DFT results

compound & space group & theory & remark & result & lab value \\
\hline
CdCuO$_2$ & P4/mmm, #123 & r2SCAN+U & - & largest local moment 0.58 Bohr magnetons; μ_0M_s 0.00 T; magnetic energy difference ΔE = E$_{other}$ − E$_{FM}$ (lowest-energy other order) -176 meV per magnetic atom & - \\
Li3Mn4CoNi4Ge4 & P-43m & r²SCAN & - & largest local moment 3.70 Bohr magnetons; μ_0M_s 1.07 T; spin polarization ratio at the Fermi energy (absolute value) 100 %; magnetic energy difference ΔE = E$_{other}$ − E$_{FM}$ (lowest-energy other order) 90 meV per magnetic atom & - \\
Nb6PtGe & Pm-3 & r²SCAN & the magnetic order is undecided & largest local moment 0.14 Bohr magnetons; μ_0M_s 0.12 T; spin polarization ratio at the Fermi energy (absolute value) 14 %; magnetic energy difference ΔE = E$_{other}$ − E$_{FM}$ (lowest-energy other order) 3 meV per magnetic atom & - \\
V$_2$CaO$_4$ & C222$_1$, #20 & r2SCAN+U & - & largest local moment 1.47 Bohr magnetons; μ_0M_s 0.00 T; magnetic energy difference ΔE = E$_{other}$ − E$_{FM}$ (lowest-energy other order) -67 meV per magnetic atom & V2CaO4 (monoclinic distorted CaFe2O4-type, P21/c): ordered moment 0.97 μB (single crystal, for V, 6 K, single-crystal neutron diffraction) \\
Ni$_7$Fe$_3$Gd$_2$ & P2/m, #10 & r²SCAN & - & largest local moment 7.20 Bohr magnetons; μ_0M_s 0.23 T; spin polarization ratio at the Fermi energy (absolute value) 49 %; magnetic energy difference ΔE = E$_{other}$ − E$_{FM}$ (lowest-energy other order) -41 meV per magnetic atom & - \\
GaFeN$_2$ & Pna2$_1$, #33 & r²SCAN & - & largest local moment 3.41 Bohr magnetons; μ_0M_s 0.00 T; magnetic energy difference ΔE = E$_{other}$ − E$_{FM}$ (lowest-energy other order) -514 meV per magnetic atom & - \\
Ti2Nb2Te & P4/nmm & r2SCAN+rVV10 & the magnetic order is undecided & largest local moment 0.73 Bohr magnetons; μ_0M_s 0.00 T; spin polarization ratio at the Fermi energy (absolute value) 0.00 %; magnetic energy difference ΔE = E$_{other}$ − E$_{FM}$ (lowest-energy other order) -8 meV per magnetic atom & - \\
Mg3NiO4 & I4/mmm & r2SCAN+U+rVV10 & - & largest local moment 1.65 Bohr magnetons; μ_0M_s 0.00 T; magnetic energy difference ΔE = E$_{other}$ − E$_{FM}$ (lowest-energy other order) -126 meV per magnetic atom & - \\
V3C8O6 & P-31m & r²SCAN & the magnetic order is undecided & largest local moment 0.87 Bohr magnetons; μ_0M_s 0.21 T; spin polarization ratio at the Fermi energy (absolute value) 88 %; magnetic energy difference ΔE = E$_{other}$ − E$_{FM}$ (lowest-energy other order) 0.0 meV per magnetic atom & - \\
LaBiFe2O6 & R3 & r2SCAN+U & - & largest local moment 3.93 Bohr magnetons; μ_0M_s 0.00 T; magnetic energy difference ΔE = E$_{other}$ − E$_{FM}$ (lowest-energy other order) -234.1 meV per magnetic atom & - \\
Ni$_3$NaO$_6$ & C2/m, #12 & r2SCAN+U & the magnetic order is undecided & largest local moment 0.90 Bohr magnetons; magnetic energy difference ΔE = E$_{other}$ − E$_{FM}$ (lowest-energy other order) -0.2 meV per magnetic atom & - \\
CoTiO3 & R3c & r²SCAN & - & largest local moment 2.49 Bohr magnetons; μ_0M_s 0.00 T; magnetic energy difference ΔE = E$_{other}$ − E$_{FM}$ (lowest-energy other order) -15 meV per magnetic atom & CoTiO3 (R-3): ordered moment 3.08 μB (for Co, at 1.5 K, by neutron diffraction, on a powder) \\
Pd$_3$S$_4$ & Pm$\bar{3}$n, #223 & r²SCAN & the magnetic order is undecided & largest local moment 0.29 Bohr magnetons; μ_0M_s 0.17 T; spin polarization ratio at the Fermi energy (absolute value) 85 %; magnetic energy difference ΔE = E$_{other}$ − E$_{FM}$ (lowest-energy other order) 0.6 meV per magnetic atom & - \\
CoGe & Pnma, #62 & r²SCAN & - & largest local moment 1.03 Bohr magnetons; μ_0M_s 0.00 T; magnetic energy difference ΔE = E$_{other}$ − E$_{FM}$ (lowest-energy other order) -55 meV per magnetic atom & - \\
Pd$_9$Mn$_2$Sc & P4/mmm, #123 & r²SCAN & - & largest local moment 4.18 Bohr magnetons; μ_0M_s 0.00 T; spin polarization ratio at the Fermi energy (absolute value) 0.00 %; magnetic energy difference ΔE = E$_{other}$ − E$_{FM}$ (lowest-energy other order) -9 meV per magnetic atom & - \\
Mn2NSe & I-42d & r²SCAN & - & largest local moment 3.40 Bohr magnetons; μ_0M_s 0.00 T; spin polarization ratio at the Fermi energy (absolute value) 0.00 %; magnetic energy difference ΔE = E$_{other}$ − E$_{FM}$ (lowest-energy other order) -127 meV per magnetic atom & - \\